Task: estimate the DFT-PBE result for Ba2InNbO6 (P4/mmm).
Answer: volume 15 Å³/atom

Q: What does MACE-MPA-0 (machine-learned potential) give for tetragonal Hg2Se2SnTe (I4/mmm, #139)?
A: The heat of formation is -0.1 eV atom⁻¹.

Task: estimate the DFT-PBE result for Cu2InGaO4 (P-3m1) (on the lattice of Cu2InAlO4).
Answer: calculated Eg 0.5 eV

Q: What does DFT (LDA) give for hexagonal Mn2P2Pb (P63/mmc, #194)?
A: The D(E) averaged from about 0.2 eV below to about 0.2 eV above EF is 0.591 states/eV per atom, the spin polarization near the Fermi level is -35.91 % and the largest local spin magnetic moment μ_spin is 2.688 Bohr magnetons.

Q: What does DFT-PBEsol give for tetragonal HfO8Si2Zr (I-4m2, #119) ((110) plane strained biaxially by -2%)?
A: The calculated Eg is 4.8 eV.

Q: What does DFT-PBE give for trigonal CuNiSb2 (P-3m1, #164)?
A: The D(E) averaged from about 0.2 eV below to about 0.2 eV above EF is 0.392 states/eV per atom and the mean Fermi speed is 7.112 10⁵ m/s.

As measured, unstrained PbV3 (A15, Pm-3n) has a band gap of 0 eV (a metal, no gap).
Q: What does DFT-r2SCAN give for hexagonal PbV3 (P63/mmc, #194) ((0001) plane strained biaxially by -0.5%)?
A: The calculated Eg is 0.0 eV.

Q: What does B3PW91 give for tetragonal AlAs4GaIn2 (P-4m2, #115)?
A: The calculated Eg is 1.4 eV.

Q: What does SCAN give for hexagonal MnTe ((0001) plane strained biaxially by -3%)?
A: The magnetic moment per atom is 0.0 μB/atom.

Task: estimate the DFT-PBEsol result for rhombohedral InN4ScY2 (R3m, #160) ((11-20) plane strained biaxially by -2.4%).
Answer: ε⊥ (normal to the (11-20) plane) 1.547 %

Task: estimate the PBE+U result for orthorhombic As2Ba2Eu2O (Cmce, #64).
Answer: unit-cell parameter a 7.085 Å, unit-cell parameter b 15.79 Å and unit-cell parameter c 7.746 Å

Q: What does DFT-PBEsol give for Ta5SbAs3 (Cm) (+1% biaxial strain in the (001) plane)?
A: The unit-cell parameter a is 14.11 Å, the unit-cell parameter b is 3.439 Å, the unit-cell parameter c is 9.715 Å, the mass density is 12.29 g/cm^3, the average nearest-neighbor distance is 2.666 Å and the minimum first-shell distance around As is 2.617 Å.

Q: What does PW91 give for hexagonal NaZn2 (P6/mmm, #191) (at 8 gigapascals)?
A: The volume is 16 Å³/atom.

Task: estimate the DFT (LDA) result for monoclinic Pb4S2SeTe (Pm, #6).
Answer: heat of formation -0.5 eV atom⁻¹

Task: estimate the DFT-PBEsol result for tetragonal CoNi6Pt (P4/mmm, #123).
Answer: D(E) averaged from about 0.2 eV below to about 0.2 eV above EF 1.434 states/eV per atom, spin polarization near the Fermi level -71.74 % and largest local spin magnetic moment μ_spin 1.811 Bohr magnetons

Experimentally, SSr (Fm-3m) at ambient pressure has a volume of 27.27 Å³/atom (diffraction).
Q: What does PET-OMat-S (machine-learned potential) give for B1 SSr (at 3 gigapascals)?
A: The volume is 26 Å³/atom.